Simulation summary

r²SCAN run on Re₂PtGa (Pmmm, No. 47), in the unit cell of Mn₂PtGa finished: calculated band gap = 0.00 eV
EAM (force field) run on L12 TiPt₃ (Pm3̄m, No. 221) finished: volume = 15.5 Å³/atom; vs measured: volume 14.80 Å³/atom (diffraction)
MACE-MPA-0 (machine-learned potential) run on Hf₄AuAgAl₆ (C2/m, No. 12), (001) in-plane biaxial strain of +2% finished: volume = 18.1 Å³/atom
PBE+D3(BJ) run on TiSnS₃Te (P3m1, No. 156), +1% (0001) biaxial strain, out-of-plane dimension fixed finished: mean distance to the nearest neighbour = 2.559 Å, shortest distance from Sn to its first shell of neighbours = 2.576 Å, longest distance from Sn to its first shell of neighbours = 2.580 Å
GGA-PBE run on HfMoTiN3 (Imm2) finished: density = 9.552 g/cm³, mean distance to the nearest neighbour = 2.153 Å, lattice constant a = 3.081 Å, lattice constant b = 4.372 Å, lattice constant c = 9.405 Å, mean distance from the Mo site to its 6 nearest neighbours = 2.226 Å
MS2 run on Ga₂Cu (P3̄m1, No. 164) finished: density of states within about 0.2 eV of the Fermi level = 0.276 states/eV per atom, mean Fermi velocity = 10.79 10⁵ m/s
r²SCAN run on WMoGe₂Si₂ (Amm2, No. 38), (001) in-plane biaxial strain of +2% finished: energy relative to the unstrained cell = 15.75 meV/atom, mean in-plane stress, positive in tension = 8.544 GPa
GGA-PBE run on Sn₂GeSeTe₂ (P2₁/m, No. 11) finished: volume = 29.5 Å³/atom
PW91 run on WMo (R-3m) finished: density of states within about 0.2 eV of the Fermi level = 0.796 states/eV per atom, mean Fermi velocity = 6.598 10⁵ m/s
GW (G₀W₀@PBE) run on In3GaP4 (P-4m2) finished: calculated band gap = 1.06 eV; vs measured: In0.75Ga0.25P (P63mc): band gap 1.6 eV (nanostructure, 10 K, photoluminescence assigned to band-to-band emission)
GGA-PBEsol run on HfZrNiAl (F-43m) finished: calculated band gap = 0.00 eV
r²SCAN run on ordered In₀.₅Al₀.₅P (P4̄m2, No. 115) finished: lattice constant a = 4.014 Å, lattice constant c = 11.39 Å, density = 3.687 g/cm³, mean distance to the nearest neighbour = 2.441 Å
GGA-PBE run on BaSrAl₇Ge (P4mm, No. 99) finished: lattice constant a = 4.563 Å, lattice constant c = 10.98 Å, density = 3.533 g/cm³, mean distance to the nearest neighbour = 2.821 Å
HSE06@PBE run on Mg₃ZnSi₂O₈ (R3̄m, No. 166), (0001) in-plane biaxial strain of +0.8% finished: calculated smallest direct gap = 5.298 eV
PBE0@PBE run on CdSnSi₂O₇ (C2, No. 5), (001) in-plane biaxial strain of +1.5% finished: calculated band gap = 4.91 eV
GGA-PBEsol run on NbMo3 (Cmmm) finished: density of states within about 0.2 eV of the Fermi level = 0.501 states/eV per atom, mean Fermi velocity = 7.163 10⁵ m/s, shear modulus (Hill average) = 109.6 GPa, Young's modulus (Hill average) = 287.7 GPa, Poisson's ratio (Hill average) = 0.312, longitudinal speed of sound in a polycrystal = 6.337 km/s
HSE06@PBE run on 6H-zinc sulfide, uniaxial strain ε = -1.5% along [0001] finished: calculated smallest direct gap = 3.176 eV; vs measured: unstrained ZnS (6H, P63mc): band gap 3.84 eV
PET-OMAD-S (machine-learned potential) run on Li2VNbO6 (R-3) (remark: without LO-TO splitting) finished: highest zone-center phonon frequency = 855 cm-1
PBE+U run on MnCoFe₄O₈ (F4̄3m, No. 216) finished: net magnetic moment = 0.86 μB/atom; vs measured: Co0.5Mn0.5Fe2O4 (Fd-3m): saturation moment per atom 0.53 μB (nanostructure, 4.2 K, VSM to 12 T)
GGA-PBEsol run on W3MoO12 (Cm), at 10 GPa finished: calculated band gap = 0.99 eV
r²SCAN run on Fe₅Co₂PtNi₂ (P4mm, No. 99) finished: formation energy = -0.14 eV/atom
MACE-MPA-0+D3(BJ) (machine-learned potential) run on Sc₂GeSiO₇ (Cm, No. 8) finished: bulk modulus = 148 GPa
PET-OMAD-S (machine-learned potential) run on TiRuTe (F-43m), +3% biaxial strain in the (111) plane finished: energy relative to the unstrained cell = 16.29 meV/atom, mean in-plane stress, positive in tension = 5.254 GPa
GGA-PBE run on LuAg2GaO4 (P1) finished: mean electron effective mass = 0.38 m_e
PET-OMat-S (machine-learned potential) run on PbAl2ZrO6 (I-42m), at 10 GPa finished: volume = 10.1 Å³/atom
PET-OMAD-S+D3(BJ) (machine-learned potential) run on BaAlSiH (P3m1, No. 156), (101̄0) in-plane biaxial strain of +2% (remark: without LO-TO splitting) finished: highest zone-center phonon frequency = 1224 cm-1
LDA (VWN) run on MnBi₂S₂Te₂, sheet finished: largest spin moment on one atom = 4.311 μB
GGA-PBEsol run on CaNi₂P₂ (I4/mmm, No. 139) finished: lattice constant a = 3.862 Å, lattice constant c = 9.259 Å, density = 5.275 g/cm³, mean distance to the nearest neighbour = 2.398 Å, shortest distance from Ca to its first shell of neighbours = 2.962 Å, longest distance from Ca to its first shell of neighbours = 3.015 Å; vs measured: a = 3.916, c = 9.363 Å
GGA-PBEsol run on Co3Pt2Cu3 (P-4m2), +1.5% uniaxial strain along [001] finished: volume = 12.1 Å³/atom
HSE06@PBE run on AlGe₂TaO₆ (P4/mmm, No. 123), at 20 GPa finished: calculated smallest direct gap = 2.285 eV
r²SCAN run on CrVO4 (Cmmm) finished: density of states within about 0.2 eV of the Fermi level = 0.312 states/eV per atom, spin polarisation near the Fermi level = 100 %, largest spin moment on one atom = 2.502 μB; vs measured: CrVO4 (Cmcm): ordered moment 2.1 μB (powder, for Cr, 4.2 K, low-resolution neutron diffraction)
GGA-PBEsol run on In₃GaPAs₃ (Pm, No. 6), (100) in-plane biaxial strain of -2.4% finished: energy relative to the unstrained cell = 8.561 meV/atom, mean in-plane stress, positive in tension = -2.215 GPa